Simulation summary

DFT-PBEsol predicts that Hg3MgS2Se2 (R3m) (constrained to the MgCd3S2Se2 lattice) (remark: without LO-TO splitting) has a highest optical phonon frequency at Γ of 314 cm⁻¹. DFT-HSE06 predicts that ordered Sr0.25Ca0.75Ge (Cm) (-1% axial strain in the [100] direction) has a computed energy band gap of 0.00 eV. DFT (LDA) predicts that MgTe (F-43m) has a volume of 32.3 Å³/atom. When MgTe (P63mc) is measured, the volume is 32.42 Å³/atom (diffraction). DD-r²SCANH gives K2AgSbO4 (I-4) (+2% biaxial strain in the (001) plane, other dimensions held) a computed energy band gap of 3.97 eV.